Computed values

PBE+D3(BJ) predicts that rhombohedral AlB5N6 (#155) (-1% biaxial strain in the (0001) plane) has a cell length a of 4.481 Å, a lattice constant c of 19.35 Å, a calculated density of 2.443 g cm⁻³, an average nearest-neighbor distance of 1.472 Å, a minimum distance from Al to its nearest neighbors of 1.713 Å and a longest center-to-vertex distance in the Al coordination polyhedron of 1.713 Å.
LDA+U gives monoclinic VPbN2F2 (#6) (on the lattice of HfVN2F2) a calculated bandgap energy of 0.00 eV.
In experiments on SiC (F-43m), the smallest direct gap is 6.0 eV (3C, 298 K). HSE03 gives β-carborundum a calculated lowest direct band-gap energy E_dir of 5.507 eV.
PBEsol predicts that β-copper tetraiodomercurate (-2.4% biaxial strain in the (100) plane) has a hole conductivity effective mass (directional harmonic mean) of 0.365 m0, a strain energy of 2.952 meV/atom and a direction-averaged in-plane stress σ_ip (positive for tension) of -0.609 GPa.
PBE gives trigonal SnGa2Co6Mn3 (#164) (remark: doubtful) a density of states within about 0.4 eV of the Fermi energy of 0.716 states/eV per atom and a maximum local spin moment of 2.905 μ_B.
In the lab, unstrained CsAuI3 (tetragonal distorted perovskite, I4/mmm) shows a = 8.284, c = 12.092 Å (powder X-ray diffraction). PBE gives tetragonal CsAuI3 (I4/mmm) (+1.2% biaxial strain in the (100) plane) a lattice constant c of 12.66 Å, a calculated density of 5.185 g cm⁻³, an average nearest-neighbor distance of 2.981 Å, a minimum distance from I to its nearest neighbors of 2.619 Å, a longest center-to-vertex distance in the I coordination polyhedron of 2.697 Å and an ε_zz (z normal to the (100) plane) of -0.890 %.
r2SCAN predicts that cubic ZnMn (#221) (-1% biaxial strain in the (110) plane) has a calculated bandgap energy of 0.00 eV.
In experiments on unstrained InAg3 (Pm-3m), the volume is 17.79 Å³/atom (diffraction). r2SCAN predicts that trigonal InAg3 (#164) (+2.4% biaxial strain in the (0001) plane) has a volume of 19.4 A^3/atom.
PBE+U gives Sr2Lu2Mn4O11 (Cmmm) a formation enthalpy of -2.75 eV atom⁻¹.
r2SCAN gives AgAlS2 (P3m1) (+2% uniaxial strain along [1-100]) (remark: doubtful) a hole conductivity effective mass (directional harmonic mean) of 0.805 m0.
PBE predicts that ZrTaCoSi2 (I-4m2) (-3% biaxial strain in the (001) plane) has a magnetic moment of 0.34 μB per atom.
LDA predicts that cubic ordered Si0.5Sn0.5 (#221) has a formation enthalpy of 0.39 eV atom⁻¹.
rVV10 gives trigonal MgGe2ZrO5 (#156) a hole conductivity effective mass (directional harmonic mean) of 4.601 m0.
rev-vdW-DF2 predicts that orthorhombic GeS (Pnma) (-1.2% biaxial strain in the (100) plane) has a conduction-band effective mass of 0.25 m0.
MACE-MPA-0 (machine-learned potential) gives monoclinic AlGa2ScO6 (#8) (+1.5% biaxial strain in the (100) plane) a strain energy of 2.975 meV/atom and a direction-averaged in-plane stress σ_ip (positive for tension) of 2.632 GPa.
r2SCAN gives orthorhombic Ti3HfC2N2 (#25) (+3% uniaxial strain along [010]) a density of states within about 0.2 eV of the Fermi energy of 0.278 states/eV per atom.
PBE predicts that chalcopyrite silver selenogallate (-3.6% biaxial strain in the (001) plane) has a strain energy of 11.96 meV/atom and a direction-averaged in-plane stress σ_ip (positive for tension) of -2.060 GPa.
MACE-MPA-0 (machine-learned potential) predicts that hexagonal SnTi (#194) has a volume of 26.5 A^3/atom.
LDA gives orthorhombic VWGe2 (#25) a density of states within about 0.2 eV of the Fermi energy of 0.683 states/eV per atom and a ⟨v_F⟩ of 3.643 10⁵ m/s.
Experimentally, BaZrO3 (Pm-3m) has a band gap of 5.3 eV (cubic perovskite). GW (G0W0@PBE) gives cubic perovskite barium zirconium oxide (started as P4mm) a calculated bandgap energy of 4.61 eV.
PBE predicts that GaAlNP (Pmm2) (-1% biaxial strain in the (001) plane) has a longest center-to-vertex distance in the P coordination polyhedron of 2.312 Å and an ε_zz (z normal to the (001) plane) of 1.061 %.
PBE predicts that cubic AgNi (#221) has a formation enthalpy of 0.34 eV atom⁻¹.
LDA predicts that cubic ordered Cd0.75Zn0.25S (#215) has a minimum optical phonon frequency ω_min at the Γ point (imaginary modes negative) of 55.95 cm⁻¹.
PBE+U gives orthorhombic Fe3SiO5 (#31) a volume of 11.5 A^3/atom.
r2SCAN predicts that cubic Pt2Na (#227) (on the lattice of NaAg2) (remark: without LO-TO splitting) has a top zone-centre optical mode of 156 cm⁻¹.
r2SCAN gives cubic perovskite NbBaO3 a density of states within about 0.2 eV of the Fermi energy of 0.250 states/eV per atom, a VRH shear modulus G of 97.42 GPa, an isotropic Young's modulus in the Voigt–Reuss–Hill (VRH) scheme of 248.7 GPa, a stiffness matrix element C11 of 341.1 GPa, a stiffness matrix element C12 of 107.4 GPa and a stiffness matrix element C44 of 86.26 GPa.
SevenNet-l3i5 (machine-learned potential) predicts that tetragonal ZnPtY2 (#123) (+1% biaxial strain in the (001) plane) has a strain energy of 1.300 meV/atom and a direction-averaged in-plane stress σ_ip (positive for tension) of 0.935 GPa.
PBEsol gives rhombohedral SbFeO3 (#161) (+1% biaxial strain in the (0001) plane, other dimensions held) a maximum local spin moment of 3.462 μ_B, a strain energy of 1.778 meV/atom and a direction-averaged in-plane stress σ_ip (positive for tension) of 2.368 GPa.
PBE+D3(BJ) gives Mg2CaHgO4 (R3m) a hole conductivity effective mass (directional harmonic mean) of 1.334 m0.
PET-MAD-S 1.6 (machine-learned potential) gives CaZn2PAs (P2/m) a minimum optical phonon frequency ω_min at the Γ point (imaginary modes negative) of -44.16 cm⁻¹.
PBE+U predicts that LiBaV2F11 (I4/m) has a magnetic moment of 0.00 μB per atom.
rev-vdW-DF2 predicts that hexagonal ordered W0.5Mo0.5Te2 (#187) (+1.2% shear strain between [1-100] and [0001]) (remark: doubtful) has a hole conductivity effective mass (directional harmonic mean) of 1.438 m0.